When antiperovskite Ba3SnO in Pm-3m is calculated with DFT-HSE06, the calculated bandgap is 0.00 eV. We ran r²SCAN+rVV10 on ordered PbI0.5BrCl0.5 in No. 26 and found that its calculated bandgap is 3.01 eV. We ran DFT-HSE06 on NNaSr in No. 129 and found that its calculated bandgap is 1.61 eV. When NaRhTe2 in No. 166 is calculated with DFT-HSE06, the calculated bandgap is 0.67 eV. When FeLi3N2 in No. 72 is calculated with DFT-r2SCAN, the calculated bandgap is 1.74 eV. We ran DFT-HSE06 on O3RaSi in No. 36 and found that its calculated bandgap is 5.45 eV. When Cl3Na4PZn in No. 164 is calculated with DFT-HSE06, the calculated bandgap is 2.33 eV. We ran DFT-HSE06 on Br3InK2 in No. 139 and found that its calculated bandgap is 2.57 eV. We ran DFT-HSE06 on Al2B3NO6 in No. 186 and found that its calculated bandgap is 8.71 eV. We ran DFT-HSE06 on Cu3Cl4 in I-42m and found that its calculated bandgap is 0.00 eV. We ran DFT-HSE06 on KCaBr3 in Cmcm and found that its calculated bandgap is 5.79 eV. When Al4O9Sb2 in No. 148 is calculated with DFT-HSE06, the calculated bandgap is 4.28 eV. We ran DFT-HSE06 on O6Pb2PoTe in No. 4 and found that its calculated bandgap is 3.39 eV. We ran DFT-HSE06 on Au2C4N4Pb in No. 139 and found that its calculated bandgap is 0.67 eV. We ran DFT-HSE06 on KNbO2 in No. 187 and found that its calculated bandgap is 1.79 eV. When K2P2Pd in No. 63 is calculated with DD-r²SCANH with spin-orbit coupling, the calculated bandgap is 1.97 eV. When ordered SrGa1.25Al0.75O4 in No. 1 is calculated with DFT-r2SCAN, the calculated bandgap is 4.21 eV. We ran DFT-HSE06 on BeF3Rb in No. 221 and found that its calculated bandgap is 9.49 eV. Experimentally, AgCl2Cs (Cmcm) has an optical gap of 4.38 eV (powder, indirect, microcrystals grown with NaCl additive (Na/Ag = 0.5), Tauc plot). We ran DD-r²SCANH with spin-orbit coupling on tetragonal AgCl2Cs and found that its calculated bandgap is 5.43 eV. Measurements on Cu2SiTe4Zn (I-42m) find a band gap of 1.47 eV (stannite, 300 K, direct). When stannite Cu2SiTe4Zn in No. 121 is calculated with DFT-HSE06, the calculated bandgap is 1.02 eV. When Cl2SeZn2 in No. 5 is calculated with G0W0 with spin-orbit coupling, the calculated bandgap is 4.19 eV. We ran r²SCAN+rVV10 on In2Se2Sr in No. 166 and found that its calculated bandgap is 0.85 eV. When AgLuTe2 in No. 156 is calculated with DFT-r2SCAN, the calculated bandgap is 1.43 eV. When IrPt3Sr4 in No. 194 is calculated with r²SCAN+rVV10, the calculated bandgap is 0.00 eV. When HOTl in No. 198 is calculated with DD-r²SCANH with spin-orbit coupling, the calculated bandgap is 3.64 eV. When PtRhSeBr5 in P-1 is calculated with r²SCAN+rVV10, the calculated bandgap is 0.85 eV. Experiment gives NaO3Ta (perovskite, Pnma) a band gap of 4.0 eV (powder, diffuse reflectance). When NaO3Ta in No. 161 is calculated with GW (G0W0@r²SCAN), the calculated bandgap is 4.84 eV. When Cd2SiO4 in Fd-3m is calculated with DFT-HSE06, the calculated bandgap is 2.88 eV. When CdPb2Sn2Te5 in No. 166 is calculated with r²SCAN+rVV10, the calculated bandgap is 0.28 eV. We ran DFT-r2SCAN on TaRuP in Pnma and found that its calculated bandgap is 0.00 eV. We ran DD-r²SCANH with spin-orbit coupling on F6Na2PbSn in No. 146 and found that its calculated bandgap is 6.40 eV. We ran DFT-HSE06 on ordered Rb0.5Na0.5F in No. 166 and found that its calculated bandgap is 7.97 eV.